Simulation summary

Crystal & Space group & Case & experiment & Method & Volume [Å³ per atom] \\
\hline
hexagonal LaPt$_{4}$Ag & P-6m2, hexagonal & - & - & optB88-vdW & 20 \\
orthorhombic V$_{3}$Pd & Cmmm, orthorhombic & - & V3Pd (Pm-3n): volume = 13.96 Å³/atom (diffraction) & SevenNet-l3i5 (machine-learned potential) & 14 \\
RbNa2BN2 & I4/mmm & - & - & DFT-r2SCAN & 16 \\
tetragonal Li$_{2}$MgGeS$_{4}$ & I-4, tetragonal & - & - & PET-OMat-S+D3(BJ) (machine-learned potential) & 20 \\
trigonal Ta$_{4}$NbTiC$_{3}$ & P3m1, trigonal & - & - & HISS & 14 \\
tetragonal Ba$_{4}$CaTe$_{5}$ & I4/mmm, tetragonal & under biaxial strain of +1.6% in the (110) plane & - & DFT-r2SCAN & 43 \\
tetragonal MgIn$_{3}$ & I4/mmm, tetragonal & - & - & HISS & 24 \\
orthorhombic GeSi$_{3}$C$_{3}$Sn & Pmm2, orthorhombic & - & - & rVV10 & 16 \\
orthorhombic Ti$_{3}$MoRu$_{4}$ & Pmmm, orthorhombic & - & - & r²SCAN+SOC & 14 \\
rhombohedral TiZrCN & R3m, rhombohedral & - & - & OFR2 & 11 \\
GeBi2Te4 & R-3m & +0.75% uniaxial strain along [1-100] & unstrained GeBi2Te4 (R-3m): volume = 29.61 Å³/atom (diffraction) & rVV10 & 34 \\
monoclinic SrCa$_{5}$Se$_{6}$ & C2/m, monoclinic & - & - & optB86b-vdW & 26 \\